When Ce2Cl5O2 (space group Cmmm, orthorhombic) (-2.25% biaxial strain in the (010) plane) is calculated with MS0, the density of electronic states g(E) within roughly 0.2 eV on either side of the Fermi level is 0.613 states/eV per atom, the total energy per atom referenced to zero strain is 13.62 meV per atom and the mean in-plane normal stress in the tension-positive convention is -3.653 GPa. When O6Pb2TiW (space group C2/m, monoclinic) is calculated with PBEsol+DMFT, the largest long-lived d-shell local moment in the paramagnetic state is 0.125 μ_B, the largest unscreened (instantaneous) d-shell local moment is 1.308 μ_B and the quasiparticle mass renormalization is 1.074. When Ag2Co3Cu2 (space group Cm, monoclinic) (at 15 GPa) is calculated with DFT-PBEsol, the cell parameter a is 10.89 Å, the unit-cell edge length b is 2.558 Å, the c is 6.202 Å, the ρ_calc is 10.60 g/cm³, the average distance from each atom to its closest neighbor is 2.437 Å and the minimum first-shell distance around Cu is 2.389 Å. We ran DFT (r2SCAN) on Ba2FeNbO6 (space group P4/mmm, tetragonal) (P4/mmm order with 67% unlike pairs) and found that its maximum spin magnetic moment on a single atom is 4.127 μ_B and its E − E(Fm-3m ordering) is 21.94 meV per atom. We ran DFT-PBEsol on PbO2 (space group Fm-3m) and found that its volume is 12.6 Å3/atom. In the lab, PbO2 (P42/mnm) shows a volume of 13.88 Å³/atom (diffraction). When RbK4CuBi2 (space group R-3m) is calculated with rSCAN, the CBM effective mass is 0.16 m₀. We ran DFT (LDA) on BFeY (space group P4/nmm, tetragonal) (at 8 GPa) and found that its density of electronic states g(E) within roughly 0.2 eV on either side of the Fermi level is 0.946 states/eV per atom and its maximum spin magnetic moment on a single atom is 0.000 μ_B. We ran r2SCAN+rVV10 on Re2STa2Te7 (space group P3m1, trigonal) and found that its formation energy per atom is -0.22 eV atom⁻¹. We ran optB86b-vdW+U on CCuNO (space group Cmcm, orthorhombic) and found that its computed Eg is 2.04 eV. When LuSe5 (space group Cmcm, orthorhombic) is calculated with TPSS, the density of electronic states g(E) within roughly 0.4 eV on either side of the Fermi level is 0.477 states/eV per atom. We ran DFT-PBEsol on CrNi9Ru2 (space group P4/mmm, tetragonal) and found that its elastic tensor component C13 is 198.5 GPa, its elastic tensor component C33 is 330.1 GPa, its elastic tensor component C44 is 150.1 GPa, its maximum spin magnetic moment on a single atom is 2.006 μ_B, its Poisson's ratio νH in the Hill approximation is 0.306 and its polycrystalline longitudinal sound velocity is 6.287 km/s. We ran optB86b-vdW on MoNbS6Ti (space group P3m1, trigonal) (+2% biaxial strain in the (0001) plane) (remark: doubtful: the average over energy may be far from the value at the Fermi level itself, and can even change the other way) and found that its density of electronic states g(E) within roughly 0.2 eV on either side of the Fermi level is 0.533 states/eV per atom.